uraninite (UO$_2$), r2SCAN+U relaxed structure by TASK => computed minimum vertical gap between the valence and conduction bands 0.34 eV; vs measured: band gap = 2.1 eV (fluorite (cubic), single crystal, spectroscopic ellipsometry)
Tm2S3 (space group Ia-3) by rev-vdW-DF2 (remark: 4f levels left out) => computed minimum vertical gap between the valence and conduction bands 2.18 eV
spinel ZnCr$_2$Se$_4$ by HSE06 hybrid DFT => computed minimum vertical gap between the valence and conduction bands 1.36 eV; vs measured: optical gap = 1.28 eV (spinel, absorption edge)
Er$_2$CdS$_4$ (space group Fd-3m, #227), at the r²SCAN equilibrium geometry by an optimally tuned hybrid (remark: 4f levels left out) => computed minimum vertical gap between the valence and conduction bands 2.74 eV; vs measured: optical gap = 1.8 eV (spinel, approximate, optical absorption)
Ag$_7$PbP$_3$S$_{12}$ (space group P2$_1$/c, #14) by optB86b-vdW => computed minimum vertical gap between the valence and conduction bands 1.59 eV
K$_2$O$_2$ (space group Cmce, #64) by revPBE => computed minimum vertical gap between the valence and conduction bands 2.45 eV
CdGeP$_2$ chalcopyrite, at the r²SCAN equilibrium geometry by PBEsol-1/2 => computed minimum vertical gap between the valence and conduction bands 1.54 eV; vs measured: band gap = 1.8 eV
n = 2 Ruddlesden–Popper Sr$_3$Ti$_2$O$_7$ by HSE06 hybrid DFT => computed minimum vertical gap between the valence and conduction bands 3.77 eV
RbSc(SeO3)2 (space group P63mc), on the r2SCAN structure by an optimally tuned hybrid with spin-orbit coupling => computed minimum vertical gap between the valence and conduction bands 7.29 eV; vs measured: optical gap = 4.9 eV (298 K, UV-vis diffuse reflectance)
RbBa$_2$P$_5$O$_{15}$ (space group Pc, #7), at the r²SCAN equilibrium geometry by CAM-B3LYP => computed minimum vertical gap between the valence and conduction bands 10.31 eV
Pb$_3$(B$_3$O$_7$)(NO$_3$) (space group Pnma, #62) by HSEsol => computed minimum vertical gap between the valence and conduction bands 4.49 eV
CaMg2Bi2 (space group P-3m1), on the r2SCAN+rVV10 structure by DD-RSH-CAM => computed minimum vertical gap between the valence and conduction bands 1.23 eV
Tl$_2$Te (space group C2/c, #15) by r²SCAN0 => computed minimum vertical gap between the valence and conduction bands 1.75 eV
Sr2YNbO6 (space group P21/c) by HSE06+D3 => computed minimum vertical gap between the valence and conduction bands 5.05 eV; vs measured: band gap = 3.9 eV (powder, diffuse reflectance)
LiCuVO4 (space group Imma) by r²SCAN0 => computed minimum vertical gap between the valence and conduction bands 4.74 eV; vs measured: optical gap = 2.15 eV (single crystal, along b, ellipsometry on cooling)
B1 NaH by r²SCANh => computed minimum vertical gap between the valence and conduction bands 5.93 eV
CsInTe$_2$ (space group C2/c, #15) by BLYP => computed minimum vertical gap between the valence and conduction bands 1.08 eV
alpha-P4S3 (space group Pnma) by vdW-DF3-opt2 => computed minimum vertical gap between the valence and conduction bands 2.26 eV
corundum-type Mg$_4$Ta$_2$O$_9$, at the r²SCAN equilibrium geometry by G0W0@PBE => computed minimum vertical gap between the valence and conduction bands 6.67 eV
Cs2MgGe3Se8 (space group P212121) by HSE06+D3 => computed minimum vertical gap between the valence and conduction bands 2.44 eV; vs measured: band gap = 2.04 eV (orthorhombic)
Zn$_3$In$_2$S$_6$ (space group P3m1, #156) by HSE06+D3 => computed minimum vertical gap between the valence and conduction bands 1.04 eV; vs measured: band gap = 2.8 eV (optical absorption)
LaCuOTe (space group P4/nmm, #129) by r²SCAN+rVV10, corrected for spin-orbit coupling => computed minimum vertical gap between the valence and conduction bands 1.27 eV; vs measured: band gap = 2.3 eV (ZrCuSiAs type)
1:2 ordered perovskite Ba$_3$MgTa$_2$O$_9$ by r²SCAN, corrected for spin-orbit coupling => computed minimum vertical gap between the valence and conduction bands 3.94 eV
Ba$_3$Ho$_2$P$_4$S$_{16}$ (space group Pbcn, #60) by MS2 (remark: 4f levels left out) => computed minimum vertical gap between the valence and conduction bands 2.85 eV